Within r²SCAN+D3(BJ), germanium tetrabromide (space group I4̄2m) is found to have a m_h* (harmonic average over directions) of 1.669 m₀. AlB4N5 (space group I-4) (+1.5% uniaxial strain along [001]) was studied in HSE06, where its conduction-band effective mass equals 0.39 m₀. Within PBEsol, Sc₃InO (space group Pm3̄m) (+1.5% uniaxial deformation along [111], cell otherwise fixed) is found to have a DOS near E_F (about ±0.2 eV) of 0.653 states/eV per atom, an elastic strain energy of 2.219 meV/atom and a uniaxial stress (tension positive) of 2.911 GPa. Ni₆Ga₂Cd (space group C2/m) was studied in HSE06, where its DOS near E_F (about ±0.2 eV) equals 0.443 states/eV per atom. Within vdW-DF2, Ta₂Nb₂SiC₂ (space group R3m) (remark: doubtful: it includes the strain energy of another functional's geometry) is found to have an E_form of -0.3 eV/atom. Within LDA, RbNaMoF₆ (space group P312) is found to have an E_form of -2.9 eV/atom. Ca₂OsBiO₆ (space group R3̄) was studied in HSE12 (remark: doubtful: the result may have an error that comes from the set-up or the analysis), where its absorption edge at α = 10 μm⁻¹ equals 3.342 eV, its reflectance at 589 nm equals 17.18 %, its real part of the complex refractive index at 589 nm equals 2.416, its imaginary refractive index (589 nm) equals 0.000, its real part of the complex refractive index at 193 nm equals 2.095 and its imaginary refractive index (193 nm) equals 0.825. Sc₃PBi₂ (space group P3̄m1) was studied in PBEsol, where its E_form equals -1.0 eV/atom. Mn4NiC2As (space group P-6m2) (+1.6% biaxial strain in the (11-20) plane, other dimensions held) was studied in HSE06, where its DOS near E_F (about ±0.2 eV) equals 0.424 states/eV per atom, its degree of spin polarisation around E_F equals -22.02 % and its largest local magnetic moment (spin contribution) equals 2.884 μ_B. Within r2SCAN, Mg2GeO4 (space group I-42d) (remark: without LO-TO splitting) is found to have a highest-frequency Γ mode without LO–TO splitting of 779 cm⁻¹. When Mg2GeO4 (Fd-3m) is measured, the highest zone-centre phonon is 777 cm⁻¹ (powder, Raman). Within rVV10, C₅H₄N₂O₂ (space group P2₁/m) (2 GPa) is found to have a mean atomic volume of 9 Å^3/atom. As measured, C5H4N2O2 (P21/m) at ambient pressure has a volume of 10.17 Å³/atom (293 K, diffraction). Within r2SCAN, CsCrS₂ (space group Immm) is found to have a DOS near E_F (about ±0.2 eV) of 0.408 states/eV per atom and a degree of spin polarisation around E_F of 100 %. Cr₃Co₄Sn₂ (space group P3̄m1) was studied in PET-OMat-S (machine-learned potential) (remark: not the ground state), where its mean atomic volume equals 13 Å^3/atom. Within PBEsol, CaYAg₂Ga₄ (space group Amm2) (ε_[100] = -3%, uniaxial) is found to have a mean atomic volume of 19 Å^3/atom. GaSCl (space group Amm2) (-0.75% biaxial strain in the (001) plane) was studied in rev-vdW-DF2, where its m_h* (harmonic average over directions) equals 1.586 m₀, its elastic strain energy equals 0.955 meV/atom and its average in-plane normal stress (+ tensile, − compressive) equals -0.553 GPa. Within LDA, SrCdSCl₂ (space group P2/m) is found to have a calculated band gap of 1.6 eV. Ta₂RuCo₃ (space group R3̄m) was studied in PET-OMat-S (machine-learned potential), where its bulk modulus B_0 equals 239 GPa. SnGe3Se3Te (space group Amm2) was studied in HSE06, where its lattice parameter a equals 4.104 Å, its b equals 8.221 Å, its c-axis lattice parameter equals 11.86 Å, its mass density equals 5.819 g/cc, its average nearest-neighbor distance equals 2.682 Å and its shortest Se–neighbor distance in the first coordination shell equals 2.553 Å. Pt₃Cu₄ (space group R3m) (under biaxial strain of +2% in the (0001) plane, other dimensions fixed) was studied in r2SCAN, where its average nearest-neighbor distance equals 2.600 Å, its shortest Pt–neighbor distance in the first coordination shell equals 2.645 Å and its longest Pt–X distance (X = first-shell neighbor) equals 2.917 Å. nickel trialuminide (space group Pmmm) (ε_biax = +0.8% in the (001) plane) was studied in vdW-DF, where its lowest q = 0 optical phonon frequency ν_opt (minus sign if imaginary) equals 124.7 cm⁻¹. Within revPBE0, Hg₃Zn₅S₆Te₂ (space group P3m1) (ε_[0001] = +0.5%, uniaxial) is found to have a calculated E_g^dir of 1.264 eV, an elastic strain energy of 0.178 meV/atom and a uniaxial stress (tension positive) of 0.464 GPa. Within MS0, ZrCrIr₆ (space group P4/mmm) is found to have a calculated band gap of 0.0 eV. Within G0W0+BSE, C₃H₁₂TlN (space group R3m) (3 GPa) is found to have a binding energy of the first direct exciton of 1.257 eV, a lowest bright exciton energy of 5.315 eV and a n_BSE(589 nm) of 1.835. Within r2SCAN, ZrCoSi (space group Pnma) (+1.2% biaxial strain in the (010) plane) is found to have a longest Si–X distance (X = first-shell neighbor) of 2.789 Å and a strain component in the direction normal to (010) of -0.969 %.